First-principles data

ordered Na$_{0.75}$Li$_{1.25}$Te in P-43m by GGA-PBEsol -> longitudinal acoustic velocity (polycrystalline average) 3.463 km s⁻¹, v$_t$ (polycrystal) 1.857 km s⁻¹, Debye temperature Θ$_D$ from the average sound velocity 208.0 K
SeO$_2$ in Pmc2$_1$ by PET-OMat-S+D3(BJ) (machine-learned potential) -> minimum optical phonon frequency ω$_{min}$ at the Γ point (imaginary modes negative) 25.01 1/cm
WO$_3$ in Pbcm by HSE12 -> volume 14 Å^3/atom [experiment: WO3 (P21/c): volume 13.22 Å³/atom (diffraction)]
Ta$_2$NbV$_3$Mn$_6$ in Cmmm, ε$_{biax}$ = +2% in the (010) plane by GGA-PBEsol (remark: without LO-TO splitting) -> maximum zone-center phonon frequency (no LO-TO splitting) 331 1/cm
CsCl-type VRu, (111) biaxial strain, ε$_∥$ = -3%, ε$_⊥$ = 0 by HSE -> electronic DOS in a window of about ±0.2 eV centered on the Fermi energy 1.092 states/eV per atom, average electron speed at the Fermi level 4.295 10⁵ m/s, E(ε) − E(0) 50.56 meV atom⁻¹, average of the two in-plane principal stresses (tension taken as positive) -22.79 GPa
Cu$_3$VO$_3$Te in R3m by TPSSh -> volume 17 Å^3/atom
Pt$_5$Al in P-62m, constrained to the Pt$_5$In lattice by r2SCAN-L -> electronic DOS in a window of about ±0.2 eV centered on the Fermi energy 1.071 states/eV per atom
chalcopyrite AgAlSe2 in I-42d by PBEsol+D3(BJ) -> volume 23 Å^3/atom [experiment: volume 23.83 Å³/atom (diffraction)]